Calculated properties

Compound & Space group & Case & Method & Remark & Result & experiment \\
\hline
Ni5Zn2B2As & No. 127 & - & PBE & - & largest spin moment on one atom 0.000 μB & - \\
ZnO & No. 136 & biaxial ε_∥ = +3%, (001) plane & revPBE+D3(BJ) & - & hole mass (harmonic mean over directions) 0.414 m_e; energy relative to the unstrained cell 8.957 meV/atom; mean in-plane stress, positive in tension 3.895 GPa & unstrained ZnO (P63mc): hole mass 0.59 m_e (overall value) \\
Y5Sb3 & No. 193 & - & PET-OMAD-S (machine-learned potential) & - & energy of formation -1.04 eV per atom & formation enthalpy -888.4 kJ/mol, or -1.151 eV/atom (powder, high-temperature direct synthesis calorimetry) \\
TaVN2 & No. 174 & - & PBEsol & doubtful & density of states within about 0.4 eV of the Fermi level 0.311 states/eV per atom & - \\
Ta2VN3 & No. 174 & biaxial ε_∥ = -0.75%, (0001) plane & PBEsol & - & energy relative to the unstrained cell 2.589 meV/atom; mean in-plane stress, positive in tension -5.309 GPa & - \\
HfZrTiSe6 & - & free-standing 2D crystal, biaxially strained in plane by +2.4% & PET-OMAD-S (machine-learned potential) & - & energy relative to the unstrained cell 8.812 meV/atom; mean in-plane stress, positive in tension 1.495 N/m & - \\
TiSi3O8 & No. 71 & - & GLLB-SC & - & hole mass (harmonic mean over directions) 2.054 m_e & - \\
V5Mn5Si6 & No. 157 & - & MACE-MPA-0 (machine-learned potential) & not the ground state & energy of formation -0.48 eV per atom & - \\
TiW & Cmmm & - & PBEsol & - & lowest optical phonon at the zone centre (negative if imaginary) 153.8 cm⁻¹ & - \\
Ga4NSb3 & No. 115 & lattice fixed to that of In4NSb3 & PBEsol & - & computed band gap 0.00 eV & - \\
PbCaZr2O6 & No. 65 & - & r2SCAN & doubtful & mean electron mass 0.67 electron masses & - \\
HfCl4 & No. 13 & uniaxially strained by -3% along [001] & PBE+D3(BJ) & - & computed band gap 4.05 eV & - \\
gamma-Sn3N4 & - & - & rSCAN & - & volume 13.1 Å³ per atom & - \\
VW4Si10 & I4/mmm & at 2 GPa & PBE & - & change in volume -0.950 % & - \\
GeSi3 & No. 160 & - & PBE & - & computed band gap 0.52 eV & - \\
WVS2Te2 & No. 156 & lattice fixed to that of WMoS2Te2 & rVV10 & - & net moment 0.13 μB per atom & - \\
Pb2TaSnO6 & P4/mmm & at 2.5 GPa & PBE & - & lattice constant a 4.101 Å; lattice constant c 8.264 Å; density 9.677 g/cm³; mean distance to the nearest neighbour 2.189 Å; mean distance from the Pb site to its 12 nearest neighbours 2.909 Å & - \\
FeZn2O3 & No. 15 & - & PBE+U & - & volume 10.3 Å³ per atom & - \\
SiGe5Sb8 & No. 6 & - & rSCAN & - & density of states within about 0.4 eV of the Fermi level 0.244 states/eV per atom & - \\
Sr2ZrTiO6 & Pmm2 & - & r2SCAN & doubtful: it includes the strain energy of another functional's geometry & energy of formation -3.52 eV per atom & - \\
BaCaNb2O6 & No. 123 & biaxial ε_∥ = -4.5%, (001) plane & revPBE & doubtful & density of states within about 0.2 eV of the Fermi level 0.243 states/eV per atom & - \\
Al4PAs3 & Cm & - & PBEsol & - & longitudinal speed of sound in a polycrystal 6.151 km/s; transverse speed of sound in a polycrystal 3.411 km/s; elastic Debye temperature 402.1 K & - \\
IrCo2Al & Immm & -0.5% uniaxial strain along [100] & PBEsol & - & mean Fermi velocity 2.304 10⁵ m/s; spin polarisation near the Fermi level -52.26 %; largest spin moment on one atom 1.532 μB; energy relative to the unstrained cell 0.171 meV/atom; uniaxial stress, positive in tension -1.088 GPa & - \\
La7Fe2Pb & P4/mbm & - & PBE & - & energy of formation -0.06 eV per atom & - \\